Simulation summary

Compound  Space group  System  Theory  Remark  Work function [eV]  observed
Sc<sub>2</sub>InN  P6<sub>3</sub>/mmc  (10-10) slab, 8.4 Å thick film  r2SCAN  -  3.51  -
iridium monosilicide  P2<sub>1</sub>/c  (010) slab, 6.8 Å thick film  r2SCAN+SOC  -  4.85  IrSi (Pnma): work function = 5.08 eV (photoemission in UHV)
L12 VCo<sub>3</sub>  -  (111) slab, 6.0 Å thick film  PBEsol  doubtful  5.14  -
Co4Cu  I4/m  (110) surface, 11.7 Å film  r2SCAN+rVV10  -  4.40  -
Ba<sub>2</sub>CoN<sub>2</sub>  C2/m  (010) slab, 11.2 Å thick film  r2SCAN  -  2.52  -
SrPd<sub>2</sub>Si<sub>2</sub>  -  thin (100)-oriented layer, slab thickness of about 8 Å  TM  -  3.80  -
BaPtAuBi2  P21/m  (010) surface, 9.8 Å film  PBEsol  -  3.69  -
Ni<sub>3</sub>Ge<sub>2</sub>  R-3m  (0001) slab, 6.1 Å thick film  r2SCAN+rVV10  -  4.79  -
Mg<sub>5</sub>Rh<sub>6</sub>Cu  Immm  (001) slab, 6.5 Å thick film  WC  -  4.16  -
SrIrZnSn  R3m  (11-20) slab, 8.8 Å thick film  r2SCAN  -  3.76  -
NiHfAs2  -  (001) film, about 13 Å thick (on the ordered crystal's own axes), with Sb for the outermost As  LDA  -  4.54  -
ScPdAuZn  F-43m  (110) slab, 6.8 Å thick film  HSE06  -  3.99  -